Formula, Symmetry, Case, Theory, Remark, Result, lab value
orthorhombic GaPtYSr, Amm2, -, r²SCAN, -, electron-phonon interaction constant lambda 0.518; average distance an electron travels between collisions at 300 K 3.464 nm, -
monoclinic Zr4CO, P2/m, -, HSE, -, volume per atom 16.5 Å³ per atom, -
tetragonal InCoPt2, P4/mmm, using the Pt2AuIn cell parameters, HSE, -, net magnetization 0.53 μB per atom, -
monoclinic GaAlIn2N2Sb2, Pm, -, HSE, -, "near-Fermi-level density of states (DOS, window half-width ≈ 0.2 eV) 0.132 states/eV per atom", -
rhombohedral W2Si3C5, R3m, -, GGA-PBEsol, without LO-TO splitting, highest phonon wavenumber at q = 0 (without LO–TO splitting) 835 cm⁻¹, -
AlAu, P-6m2, 3 + 3 superlattice, WC, -, volume per atom 16.8 Å³ per atom, -
monoclinic InTlRb2O4, P2/m, under biaxial strain of -1% in the (010) plane, HSE, -, calculated energy gap 2.49 eV, -
tetragonal Cu2LaGeSi, I4mm, -, GGA-PBEsol, -, bulk modulus 113 GPa, -
tetragonal CuRh2Hf, P4/mmm, -, PET-OMat-S (machine-learned potential), -, bulk modulus 185 GPa, -
rhombohedral Hg2Cd3S5, R3m, uniaxially strained by -3% along [0001], CAM-B3LYP, -, volume per atom 25.5 Å³ per atom, -
body-centered tetragonal In, -, "under uniaxial strain of +2% in the [001] direction, other dimensions fixed", r²SCAN, -, intrinsic resistivity at 300 K 11.0 μΩ·cm, "unstrained In (I4/mmm): resistivity 8.37 μΩ cm (293 K, handbook value)"
Mg3Hf4Zr2, P-1, at 3 GPa, PET-MAD-S 1.6 (machine-learned potential), -, lowest optical phonon frequency at Γ (imaginary shown as negative) 75.07 cm⁻¹, -
chalcopyrite CuGaSe2, I-42d, "+1.6% uniaxial strain along [100], other dimensions held", r²SCAN, without LO-TO splitting, highest phonon wavenumber at q = 0 (without LO–TO splitting) 239 cm⁻¹, unstrained CuGaSe2 (I-42d): highest zone-centre phonon 257 cm⁻¹ (polarised infrared reflectivity)
trigonal GaSiO3, P-31m, -, BEEF-vdW, -, bulk modulus 139 GPa, -
rhombohedral PdRhBa2, R3m, -, r²SCAN, -, "near-Fermi-level density of states (DOS, window half-width ≈ 0.2 eV) 0.537 states/eV per atom; mean magnitude of the group velocity on the Fermi surface 3.110 10⁵ m/s", -
tetragonal HfSr2Se4, I4/mmm, -, HSE12, -, calculated energy gap 1.11 eV, -